[DFT (r2SCAN)] WV2C2Si (P63/mmc): formation energy from the elements = -0.33 eV/atom
[DFT-LDA] AlSc₅N₆ (Pmmm) (remark: doubtful: it includes the strain energy of another functional's geometry): formation energy from the elements = -2.16 eV/atom
[DFT (PBEsol)] ordered In₀.₅Al₀.₅Ge (P4/mmm): formation energy from the elements = 0.14 eV/atom
[PET-OMat-S (machine-learned potential)] CaCd2Ag2 (I4/mmm): formation energy from the elements = -0.16 eV/atom
[rev-vdW-DF2] ordered TiTa₀.₅Nb₀.₅Ge₂As₂ (I4mm): formation energy from the elements = -0.46 eV/atom
[DFT-LDA] GaBiAg₂Se₄ (I4̄): formation energy from the elements = -0.22 eV/atom
[DFT (r2SCAN)] In3Al2NSb4 (R3m): formation energy from the elements = -0.09 eV/atom
[r2SCAN+D3(BJ)] Hf₃S₂SeTe₃ (R3): formation energy from the elements = -1.37 eV/atom
[SevenNet-l3i5 (machine-learned potential)] Nb₄B₂SnAs (P6̄m2): formation energy from the elements = -0.53 eV/atom
[PET-OMat-S (machine-learned potential)] SnGe3 (Cm): formation energy from the elements = 0.03 eV/atom
[DFT-LDA] Pb₃ZnMg₂Se₃Te₃ (P31m) (remark: doubtful: it includes the strain energy of another functional's geometry): formation energy from the elements = -0.55 eV/atom
[r2SCAN+D4] Zn2SeTe (I-42d) (remark: doubtful: it includes the strain energy of another functional's geometry): formation energy from the elements = -0.68 eV/atom
[DFT (r2SCAN)] wulfenite (PbMoO4) (I41/a): formation energy from the elements = -1.98 eV/atom [measured: formation enthalpy = -1052 kJ/mol (solution calorimetry)]
[r2SCAN+D3(BJ)] ReMo₂SSe₅ (Cm): formation energy from the elements = -0.60 eV/atom
[DFT (PBEsol)] Ba2Al4Si3Sn (P-4m2): formation energy from the elements = -0.27 eV/atom
[DFT (PBEsol)] CsFr₃At₄ (Im3̄m): formation energy from the elements = -1.47 eV/atom
[MACE-MPA-0 (machine-learned potential)] W₆Ta (R3̄m): formation energy from the elements = -0.06 eV/atom
[DFT (r2SCAN)] Zr₆CN₅ (P3̄m1): formation energy from the elements = -1.81 eV/atom
[DFT (r2SCAN)] HfCaO₃ (C2/m): formation energy from the elements = -3.56 eV/atom [measured: HfCaO3 (Pnma): formation enthalpy = -3.755 eV/atom (298 K)]
[DFT (PBEsol)] La₂P (I4₁/amd): formation energy from the elements = -0.93 eV/atom
[DFT (r2SCAN)] NaAlGeO4 (I-4): formation energy from the elements = -2.42 eV/atom
[DFT (r2SCAN)] Au₂YSi₂ (I4/mmm): formation energy from the elements = -0.61 eV/atom
[DFT (PBEsol)] ZnBa₂O₂I₂ (C2/m): formation energy from the elements = -2.13 eV/atom
[PET-OMAD-S (machine-learned potential)] CdHg2Zn2Te5 (R3m): formation energy from the elements = -0.27 eV/atom